Calculated properties

AM05 gives tetragonal MnFe3Ni2 (space group P4mm, no. 99) (remark: doubtful: it includes the strain energy of another functional's geometry) a formation energy of 0.11 eV/atom.

r2SCAN+D3(BJ) predicts that monoclinic Ni2CuTe2S4 (space group Cm, no. 8) (remark: doubtful: the cell and its end members may not have kept one structure) has an energy of mixing from Ni2CuTe6 and Ni2CuS6 in the C2/m structure of 40.53 meV/atom.

DFT-LDA predicts that tetragonal Zn3Al (space group P4/mmm, no. 123) has a density of states within about 0.2 eV of the Fermi level of 0.310 states/eV per atom.

HSE12 gives Ruddlesden-Popper Ba2SnO4 (space group I4/mmm, no. 139) a calculated smallest direct gap of 5.267 eV.

SOGGA predicts that the (10-10) face of trigonal SnSiGe2 (space group P-3m1, no. 164) (14.3 Å film, hydrogen-capped) has an ionization energy of 4.16 eV.

GGA-PBEsol gives the (0 1 0) face of monoclinic Co7Ga3 (space group C2/m, no. 12) (4.0 Å film) a work function of 4.82 eV.

HSE predicts that tetragonal Ga2Te5 (space group I4/m, no. 87) has a lattice constant a of 8.117 Å and a lattice constant c of 6.922 Å. In the lab, it shows a = 7.913, c = 6.848 Å (tetragonal).

PET-MAD-S 1.6 (machine-learned potential) predicts that hexagonal Ti4InSnC2 (space group P-6m2, no. 187) has a shear modulus (Hill average) of 89.45 GPa, a Young's modulus (Hill average) of 215.7 GPa, an elastic constant C11 of 244.7 GPa, an elastic constant C12 of 68.44 GPa, an elastic constant C13 of 60.38 GPa and an elastic constant C33 of 231.1 GPa.

r2SCAN+D3(BJ)-ATM predicts that Se-site Te (site 2 of 3) in monoclinic SrPSe3 (space group P21/c, no. 14) (1 in 24) has a substitution energy of 0.67 eV.

HISS gives the (1 0 0) face of tetragonal UPS (space group P4/nmm, no. 129) (5.6 Å film) a calculated band gap of 0.00 eV. Measurements on bulk UPS (P4/nmm) find a band gap of 0 eV (metallic, no gap).

DD-RSH-CAM gives gamma-InSe a calculated widest gap near the Fermi level of 1.371 eV and a calculated gap between filled and empty levels of 1.371 eV. When it is measured, the band gap is 1.35 eV (layered bulk crystal, polytype not specified, optical transmission).

r²SCAN gives neutral antisite Al on the As sublattice (site 2 of 4) in triclinic In5AlAs4Sb2 (space group P1, no. 1) (24-atom cell, from the pure elements) a formation energy of 2.45 eV.